Crystal  Space group  System  Theory  V/N [Å³/atom]  observed
Be₇B₂C₃  R3m, #160  -  r2SCAN  6.7  -
copper gallium silicide (CuGaSi₂)  Imm2, #44  -  r2SCAN  17.8  -
rhenium silicide (Re₃Si)  R3̄c, #167  -  r2SCAN  14.7  -
Sb2SiTe5  C2/c  -  r2SCAN+rVV10  32.3  -
lead(IV) oxide  P4₂/nmc, #137  -  r2SCAN  13.1  PbO2 (P42/mnm): volume = 13.88 Å³/atom (diffraction)
HfMnZn2  R-3m  -  r2SCAN  15.7  -
copper indium aluminum telluride (Cu₄In₃Al₃Te₁₁)  C222₁, #20  non-spin-polarized  r2SCAN+rVV10  29.5  -
intermetallic RuOs₂Ir  Amm2, #38  -  r2SCAN  13.9  -